Computed values

DFT-PBEsol gives UCs$_2$I$_6$ [P$\bar{3}$m1] a net magnetization of 0.22 Bohr magnetons per atom.
DFT-PBEsol gives the (100) surface plane of orthorhombic yttrium nickelate perovskite (film 8.2 angstroms in thickness) a highest spin moment of any atom of 0.490 μ_B.
DFT-HSE06 gives wolframite-type scandium orthoniobate [P2/c] a calculated maximum gap around the Fermi energy of 5.130 eV and a calculated energy of the lowest unoccupied state relative to the highest occupied state of 5.130 eV. Experiment gives ScNbO4 (P2/c) a band gap of 4.8 eV (monoclinic wolframite-type, powder, UV-vis diffuse reflectance).
DFT-PBEsol gives ordered Mg$_{0.75}$Cd$_{0.25}$S [P$\bar{4}$3m] a volume per atom of 23.1 Å3/atom.
r2SCAN+rVV10 predicts that Ir$_6$CrMn [P$\bar{6}$m2] has a volume per atom of 13.6 Å3/atom.
rVV10 gives a sheet of Zr2VS4Te2 [Cm] (2 layers) a mean density of states in a window of roughly ±0.2 eV centred on E$_F$ of 0.477 states/eV per atom, a degree of spin polarisation around E$_F$ of 78.95 % and a highest spin moment of any atom of 1.216 μ_B.
rev-vdW-DF2 gives Ta4Se3S5 [Cm] (remark: doubtful: it includes the strain energy of another functional's geometry) a heat of formation of -1.07 eV per atom.
HISS predicts that the (100) surface plane of Zn$_8$Ir [I4/mmm] (film 8.1 angstroms in thickness) has a workfunction of 3.85 eV.
DFT-r2SCAN predicts that Pt$_{\mathrm{Fe}}^{0}$ (site 2 of 3) in NiPt$_2$Co$_4$Fe$_3$ [P4mm] (40-atom host supercell) has a mean density of states in a window of roughly ±0.4 eV centred on E$_F$ of 0.590 states/eV per atom, a degree of spin polarisation around E$_F$ of -58.27 %, a net μ$_{spin}$ per cell of 69.56 μ_B and a highest spin moment of any atom of 3.111 μ_B.
vdW-DF-C09 gives the (11$\bar{2}$0) surface plane of AuMgBa$_2$ [R3m] (film 19.0 angstroms in thickness) a mean density of states in a window of roughly ±0.2 eV centred on E$_F$ of 0.734 states/eV per atom.
EAM (force field) predicts that Ni$_2$Co$_3$Fe$_3$ [R$\bar{3}$m] has an elastic modulus C$_{44}$ of 44.94 GPa and a Poisson's ratio (Hill) of 0.349.
r2SCAN+SOC predicts that the (100) surface plane of ordered Hf$_{0.5}$Zr$_{0.5}$NbSn [I4mm] (film 8.0 angstroms in thickness) has a mean density of states in a window of roughly ±0.2 eV centred on E$_F$ of 1.117 states/eV per atom.